[HSE12s] Ga4Al2AsSb5 in C2, (100) slab, t_film = 12.8 Å: computed band gap Eg = 1.05 eV
[HSE06] HfAu2Zn in Fm-3m, (110) surface, 9.2 Å film: electron work function = 4.53 eV
[r²SCAN] TaTiCo6 in Pmm2 (remark: doubtful): E_form = -0.12 eV atom⁻¹
[HSE06] MgBe2Se3 in Cc: average volume per atom = 19.8 Å³ per atom
[BEEF-vdW] La2Rh4ZnGe3 in P-4m2, neutral La vacancy, 30-atom cell, from the pure elements (remark: doubtful: it includes the strain energy of another functional's geometry): energy of formation = 3.76 eV
[r²SCAN] Ir2Co3Ag in P3m1, (11-20) slab, t_film = 6.6 Å: electronic density of states near the Fermi level (within about 0.2 eV) = 0.691 states/eV per atom, electron spin polarization in an energy window around EF = -35.59 %, largest single-site spin moment (m_max) = 2.199 μ_B
[HSE06] GaBAs2 in P3m1: E_form = -0.04 eV atom⁻¹
[HSE06] Mg2Cd5STe6 in Cm, V_Cd^{0} (site 5 of 5), 28-atom supercell, referenced to the pure elements (remark: doubtful: it includes the strain energy of another functional's geometry): energy of formation = 3.73 eV
[r²SCAN] BaAgCuSb2 in P4/nmm, V_Sb^{0} (4-fold site), 30-atom supercell, referenced to the pure elements: energy of formation = 0.83 eV
[PBEsol] AgBiOSe in P4/nmm, V_Se^{0}, 32-atom supercell, referenced to the pure elements: energy of formation = 1.72 eV
[MACE-MPA-0 (machine-learned potential)] MgCu3O4 in Pm-3m: bulk modulus = 170 GPa
[EV93] TaW6, (10-10)-oriented film, around 10 Å thick, {541} surface in the parent cubic setting, substitutional Mo on the outermost W sites: electron work function = 3.89 eV
[vdW-DF3-opt2] In7AlAs8 in R3m, In_i^{0}, 48-atom supercell, referenced to the pure elements (remark: doubtful: it includes the strain energy of another functional's geometry): energy of formation = 2.52 eV
[HSE06] Nb10LiGa7 in P1, pair in the middle configuration (remark: doubtful: it includes the strain energy of another functional's geometry): pairwise interaction energy ΔE_int (positive = repulsive) = 0.025 eV
[MACE-MPA-0+D3(BJ) (machine-learned potential)] Sb2SeTe2 in P-1: bulk modulus = 34 GPa [lab value: Sb2SeTe2 (R-3m): bulk modulus 44 GPa (powder, high-pressure X-ray diffraction)]
[HSE06] BiSb3TeS5 in Pm: computed band gap Eg = 0.82 eV